Computed values

Q: What does HSE06 hybrid DFT give for SrCF [C2/m]?
A: The calculated lowest direct bandgap is 5.206 eV, the G_VRH is 17.70 GPa, the isotropic Young's modulus in the Voigt–Reuss–Hill (VRH) scheme is 47.95 GPa, the Poisson's ratio (Hill) is 0.355, the longitudinal sound velocity v_l (polycrystalline) is 4.626 km s⁻¹ and the v_t (polycrystal) is 2.194 km s⁻¹.

Task: estimate the HSE06 hybrid DFT result for PbSrPBr [R3m] ([1-100] axis strained uniaxially by +1%).
Answer: calculated lowest direct bandgap 1.970 eV

Task: estimate the HSE06 hybrid DFT result for B1 AlN ([001] axis strained uniaxially by -1.5%).
Answer: calculated lowest direct bandgap 7.406 eV, reciprocal of the direction-averaged inverse hole effective mass 0.569 m_0, E(ε) − E(0) 2.340 meV/atom and uniaxial stress σ (positive in tension) -6.130 GPa
As measured, AlN (F-43m) has a smallest direct gap of 5.93 eV (film, spectroscopic ellipsometry).

Q: What does r2SCAN meta-GGA give for AgGaGeSe4 [I-4]?
A: The calculated lowest direct bandgap is 1.653 eV.
In experiments on Ag0.5Ga0.5Ge0.5Se2 (alloy, I-42d), the band gap is 1.86 eV.

Q: What does r2SCAN meta-GGA give for Ga6AsSb5 [R3] (remark: doubtful: the gap is so narrow that the bands may be crossed or inverted)?
A: The calculated lowest direct bandgap is 0.140 eV.

Task: estimate the HSE06+D3(BJ) result for C22H32Se4 [P-1] (at the lattice parameters of C22H32S4).
Answer: calculated lowest direct bandgap 2.427 eV and reciprocal of the direction-averaged inverse hole effective mass 1.380 m_0

Q: What does HSE06 hybrid DFT give for Ga5AlAs2Sb4 [C2]?
A: The calculated lowest direct bandgap is 0.993 eV.

Task: estimate the HSE06 hybrid DFT result for ScInGaAlS6 [R3].
Answer: calculated lowest direct bandgap 2.459 eV

Task: estimate the r2SCAN+SOC result for C7H5Br2NO2 [P-1].
Answer: calculated lowest direct bandgap 2.958 eV

Task: estimate the optPBE-vdW result for Pb7SSe5Te [R3m] ([0001] axis strained uniaxially by +3%).
Answer: calculated lowest direct bandgap 0.520 eV

Q: What does HSE06 hybrid DFT give for ordered GaSe0.5S0.5 [P2/m]?
A: The calculated lowest direct bandgap is 2.543 eV.

Q: What does rVV10 give for C10H16N2O2 [P-1] (under 0.5 GPa) (remark: doubtful: the cell isn't fully relaxed)?
A: The calculated lowest direct bandgap is 3.043 eV.

Q: What does evGW0@r2SCAN give for Bi3NbO7 [C222_1] (biaxial ε_∥ = +2.4%, (010) plane)?
A: The calculated lowest direct bandgap is 3.123 eV.

Task: estimate the r2SCAN+rVV10 result for Pb4H6Cl10Si4 [P-1] (under 3 GPa).
Answer: calculated lowest direct bandgap 1.915 eV

Task: estimate the HSE06 hybrid DFT result for Lu3Cu3SeS5 [P31m].
Answer: calculated lowest direct bandgap 3.029 eV and reciprocal of the direction-averaged inverse hole effective mass 0.951 m_0

Q: What does DFT (PBEsol) give for AuSb3O6 [P2/m] (under 15 GPa)?
A: The calculated lowest direct bandgap is 0.782 eV.

Q: What does r2SCAN meta-GGA give for La2NP [P4/nmm] (under 2 GPa) (remark: doubtful: the gap is so narrow that the bands may be crossed or inverted)?
A: The calculated lowest direct bandgap is 0.080 eV.

Task: estimate the vdW-DF-C09 result for α-B [R-3m] ([11-20] axis strained uniaxially by -0.8%).
Answer: calculated lowest direct bandgap 1.766 eV
Experiment gives B (amorphous) a smallest direct gap of 2.08 eV (298 K, onset of direct absorption, tentative assignment, 0.37 um film, optical absorption).

Q: What does GW (G0W0 from r2SCAN) give for CaInI3 [R3m]?
A: The calculated lowest direct bandgap is 5.335 eV.

Q: What does HSE06 hybrid DFT give for GaSb2Se [C2/m] (initial space group C2/m)?
A: The calculated lowest direct bandgap is 0.923 eV.

Q: What does HSE06 hybrid DFT give for AgZnSbSe2 [P2_1/m]?
A: The calculated lowest direct bandgap is 1.007 eV.

Q: What does DSH+SOC give for C4H7I2NS2 [Cc] ([010] axis strained uniaxially by +1.6%)?
A: The calculated lowest direct bandgap is 4.116 eV.

Task: estimate the WC result for MgHfTiO5 [Cmc2_1] (biaxial ε_∥ = +2.4%, (001) plane).
Answer: calculated lowest direct bandgap 3.173 eV

Task: estimate the GLLB-SC result for Cd4HgZnTe6 [P3m1] (+3% uniaxial strain along [0001], other dimensions held).
Answer: calculated lowest direct bandgap 0.562 eV